Computed values

We ran MS2 on TaMoS2Se2 (Cm) (remark: doubtful: it includes the strain energy of another functional's geometry) and found that its heat of formation is -0.86 eV atom⁻¹.

We ran HSE06@PBE on the C2 Li4 N3 P1(110) surface (Amm2) (slab thickness = 6.0 Å) and found that its calculated band gap E_g is 3.75 eV.

When the Ir1 Mo1 O5(010) surface (Amm2) (slab thickness = 3.9 Å) is calculated with PBE, the electron work function is 5.77 eV.

When undoped Cu2CdSnS4 (tetragonal, I-42m) is measured, the band gap is 1.4 eV. When a neutral Cd-site vacancy (VCd) in stannite Cu2CdSnS4 (I-42m) (simulation box of 32 atoms) is calculated with r2SCAN (remark: doubtful: the moment doesn't fit the electron count, so bands are partly filled on this k-mesh), the calculated largest eigenvalue gap in the neighborhood of the Fermi level is 0.508 eV and the calculated HOMO-LUMO energy gap ΔE_HL is 0.000 eV.

We ran optB88-vdW on a sheet of WSTe (Cm) (1 layer) and found that its calculated direct gap E_g,dir is 1.529 eV.

We ran revPBE on a neutral F-site vacancy (VF) (site 1 of 3) in B1 F4 In1 (Pnma) (24-atom cell, μ_i = μ_i(pure element)) (remark: doubtful: it includes the strain energy of another functional's geometry) and found that its defect formation energy is 5.65 eV.

We ran PBEsol on Sb substituting for Hf in HfSiO4 (I41/amd) (1 in 6) (remark: doubtful) and found that its net magnetic moment of the simulation cell (spin only) is 0.000 μB and its largest atomic spin magnetic moment is 0.000 μB.

We ran revPBE on the B2 HfRu(110) surface (Pm-3m) (slab thickness = 6.8 Å) and found that its density of electronic states g(E) within roughly 0.2 eV on either side of the Fermi level is 0.630 states/eV per atom.

When a Sb atom occupying a P lattice site (SbP) (next to 4 Ga) in Al1 Ga3 P4 (P-4m2) (1 out of 16) is calculated with r2SCAN, the substitution energy E_sub is 1.13 eV.

When In substituting for Sn (site 3 of 4) in SnSi2 (Cm) (1 in 12) is calculated with r2SCAN, the substitution energy E_sub is 0.20 eV.

In the lab, Ga1 O4 P1 (C2221) shows a = 6.988, b = 6.962, c = 6.877 Å (powder, diffraction, on the paper's own axes) and a density of 3.26 g/cm³ (orthorhombic (pseudotetragonal), metastable modification, X-ray density). When Ga1 O4 P1 (C2221) is calculated with PBEsol, the lattice parameter a is 7.004 angstrom, the b-axis lattice constant is 7.029 angstrom, the length of lattice vector c is 6.954 angstrom, the ρ is 3.195 g cm⁻³, the mean nearest-neighbour (NN) spacing is 1.589 angstrom and the avg. distance from Ga to its 4 NNs is 1.827 angstrom.

Experimentally, bulk Al2O3 (α (sapphire), R-3c) has a band gap of 8.8 eV. We ran PBE0@PBE on the theta-Al2O3(100) surface (slab thickness = 17.4 Å) and found that its calculated direct gap E_g,dir is 6.997 eV.

When the PdF2-type MgF2(001) surface (slab thickness = 7.5 Å) is calculated with PBEsol (remark: doubtful: it includes the strain energy of another functional's geometry), the surface energy per unit area is 0.85 J/m^2.

When an isolated sheet of Td-WTe2 (1L) is calculated with PBE+D3(BJ), the cleavage energy is 0.58 J/m^2.

When the Ge2 Si2 Ta1 Ti1(100) surface (C2) (slab thickness = 4.3 Å) is calculated with PBEsol, the mean nearest-neighbour (NN) spacing is 2.546 angstrom, the slab thickness between the outermost nuclei is 2.567 angstrom and the minimum atomic pair distance r_min is 2.463 angstrom.

We ran r2SCAN on NiZnAl4 (I422) and found that its density of electronic states g(E) within roughly 0.2 eV on either side of the Fermi level is 0.330 states/eV per atom.

When an isolated sheet of Bi1 Ca1 F1 S2 (P4/nmm) (layer count 2) is calculated with HSE03, the calculated band gap E_g is 0.80 eV.

When Ge2 Si1 Sn1 (P-4m2) is calculated with PET-OMat-S (machine-learned potential), the Hill shear modulus is 34.99 GPa, the VRH Young's modulus is 86.54 GPa and the SiGe–SnGe mixing energy (F-43m endmembers as reference) is 47.76 meV per atom.

When Au1 P2 Tl1 (R3m) is calculated with optB88-vdW, the density of electronic states g(E) within roughly 0.4 eV on either side of the Fermi level is 0.566 states/eV per atom.

We ran MACE-MPA-0 (machine-learned potential) on Zn12SeSTe10 (P1) and found that its polycrystalline transverse sound velocity is 2.000 km s⁻¹ and its θ_D^el is 218.2 K.

When the InSb-I(110) surface (slab thickness = 11.4 Å) is calculated with PBE+D2 (remark: doubtful: it includes the strain energy of another functional's geometry), the surface energy per unit area is 0.52 J/m^2.

We ran r2SCAN on the N3 Sc2 Y1(110) surface (I4/mmm) (slab thickness = 9.3 Å) and found that its electron affinity (EA) is 2.86 eV.

When Sn3Ge (I-42d) is calculated with PBEsol, the average volume per atom is 24.6 Å^3/atom.

When Ag2 As1 Na4 Sb1 (Amm2) is calculated with LDA (remark: doubtful), the hole conductivity effective mass (directional harmonic mean) is 0.309 m0 and the frequency of the highest optical mode at Γ in the computed cell is 250.6 cm-1.